First-principles data

silver(III) oxide (Ag2O3) (Fdd2, #43) (under uniaxial strain of +3% in the [001] direction, other dimensions fixed) was studied in vdW-DF2, where its elastic strain energy equals 2.484 meV atom⁻¹ and its stress along the uniaxial loading direction (positive for tension) equals 1.788 GPa.
Hf2CrN (R-3m, #166) was studied in HSE03, where its computed E_g equals 0.00 eV.
Within HSE06, Ti4SiO (P2/m, #10) (remark: without LO-TO splitting) is found to have a highest optical phonon frequency at Γ of 634 cm-1.
Within PBEsol, Ge5Si3 (R3m, #160) (+2.4% axial strain in the [11-20] direction) (remark: without LO-TO splitting) is found to have a highest optical phonon frequency at Γ of 399 cm-1.
Sr2Ag3In (Cm, #8) was studied in PBEsol, where its computed E_g equals 0.00 eV.
Experimentally, unstrained Ga2Te5 (I4/m) has a = 7.913, c = 6.848 Å (X-ray diffraction). Experimentally, unstrained Ga2Te5 (tetragonal, I4/m) has a density of 5.85 g/cm³ (single crystal, directly measured density). Ga2Te5 (I4/m) (-1.2% biaxial strain in the (001) plane) was studied in r2SCAN, where its unit-cell edge length a equals 8.045 Å, its length of lattice vector c equals 6.945 Å, its density equals 5.744 g/cm3, its average distance from each atom to its closest neighbor equals 2.706 Å, its shortest Ga nearest-neighbour distance equals 2.651 Å and its largest Ga–ligand distance in the first coordination shell equals 2.651 Å.
MgLaNi2P2 (P-3m1) (-0.5% biaxial strain in the (11-20) plane) was studied in MS0, where its atomic volume equals 15.7 A^3/atom.
Within HSE06, CdZn4Se2Te3 (R3m, #160) is found to have a computed E_g of 1.52 eV.
Hf2Ta3VC4 (C2, #5) was studied in r2SCAN+D3(BJ), where its electronic density of states near the Fermi level (within about 0.4 eV) equals 0.321 states/eV per atom and its mixing energy relative to HfV2C2 and HfTa2C2 in the Immm structure equals 19.38 meV atom⁻¹.
Within r2SCAN+D3(BJ)-ATM, BaAg2Ge3 (P6/mmm, #191) is found to have a computed E_g of 0.00 eV.
ZrIn2Ga (I4/mmm, #139) was studied in vdW-DF2, where its computed E_g equals 0.00 eV.
Within r2SCAN, In6Si5 (R-3c, #167) (remark: doubtful: the gap is so narrow that the bands may be inverted) is found to have a conduction-band effective mass of 0.05 m0.